Benchmark for inverse trirutile Cr2WO6 (P42/mnm)

### Volume
| source | value | notes |
|---|---|---|
| r²SCAN+rVV10 | 10.26 Å³/atom | calculated |
| r2SCAN meta-GGA | 10.34 Å³/atom | calculated |
| r²SCANh | 10.29 Å³/atom | calculated |
| GGA-PBE | 10.51 Å³/atom | calculated |
| r²SCAN+U+rVV10 | 10.32 Å³/atom | calculated |
| HSE06 hybrid DFT | 10.31 Å³/atom | calculated |
| r²SCAN+U | 10.4 Å³/atom | calculated |
| measured | 10.35 Å³/atom | diffraction |
| measured | 10.28 Å³/atom | diffraction |

### Néel temperature
| source | value | notes |
|---|---|---|
| r²SCAN+U | 46 K | calculated |
| measured | 44.9 K | from the specific heat, on a polycrystal |

### Curie-Weiss temperature
| source | value | notes |
|---|---|---|
| r²SCAN+U | -27 K | calculated |
| measured | -196 K | - |
| measured | -191 K | from the magnetic susceptibility, on a powder |

### Density
| source | value | notes |
|---|---|---|
| GGA-PBE | 6.73 g/cm³ | calculated |
| r²SCANh | 6.88 g/cm³ | calculated |
| r²SCAN+rVV10 | 6.9 g/cm³ | calculated |
| r2SCAN meta-GGA | 6.85 g/cm³ | calculated |
| r²SCAN+U+rVV10 | 6.86 g/cm³ | calculated |
| HSE06 hybrid DFT | 6.87 g/cm³ | calculated |
| r²SCAN+U | 6.81 g/cm³ | calculated |
| measured | 6680 kg/m³, or 6.68 g/cm³ | - |